First-principles data

Formula & Symmetry & Method & Remark & Result & experiment \\
\hline
chalcopyrite lithium indium telluride & - & r2SCAN0 & - & formation enthalpy -0.9 eV atom⁻¹ & - \\
ruthenium(IV) oxide & P4$_{2}$/mnm, tetragonal & HSE & - & average volume per atom 10 A^3/atom & volume = 10.46 Å³/atom (diffraction) \\
perovskite strontium germanate & - & RPBE & - & single-crystal elastic constant C33 248 GPa; single-crystal elastic constant C44 130 GPa; single-crystal elastic constant C66 130 GPa & - \\
CsCl-type ScCu & - & LDA & - & formation enthalpy -0.3 eV atom⁻¹ & - \\
U3Si & I4/mcm & HSE & - & formation enthalpy -0.4 eV atom⁻¹ & formation enthalpy = -105 kJ/mol (at 298 K, by calorimetry) \\
Be2SiO4 & R-3 & BLYP & - & static dielectric constant κ 6 & static permittivity = 6.21 (phenakite) \\
skutterudite rhodium triarsenide & - & HSEsol & - & cell length a 8.391 Å & a = 8.451 Å (skutterudite, 298 K) \\
ZnMn2O4 & I41/amd & PBE+U & without LO-TO splitting & highest optical phonon frequency at Γ 623 cm^-1 & highest zone-centre phonon = 679 cm⁻¹ (tetragonal spinel, ceramic, 300 K, micro-Raman scattering) \\